First-principles data

At the PBEsol level, the RuCuAl4 (101) surface [P4/mmm, no. 123] (10.0-Å-thick slab) (remark: doubtful) shows a density of states within about 0.2 eV of the Fermi level of 0.485 states/eV per atom.

According to PBEsol, the (110) surface of Heusler TiFe2Sn [Fm-3m] (4.2 Å film) (remark: doubtful) has a mean distance to the nearest neighbour of 2.303 Å, a distance between the film's outermost nuclei of 2.858 Å and a shortest distance between two atoms of 2.206 Å.

At the EAM (force field) level, fcc Co shows a longitudinal speed of sound in a polycrystal of 5.977 km/s, a transverse speed of sound in a polycrystal of 3.116 km/s and an elastic Debye temperature of 462.3 K. Measurements on Co (Fm-3m) find a Debye temperature of 410 K (cubic). Measurements on Co (P63/mmc) find a longitudinal speed of sound of 5.73 km/s (polycrystal). Measurements on Co (hcp, P63/mmc) find a transverse speed of sound of 3037 m/s (polycrystal).

According to r2SCAN+D4, Bi2Sb2SSe5 [Pm, no. 6] has a hole mass (harmonic mean over directions) of 0.195 m_e.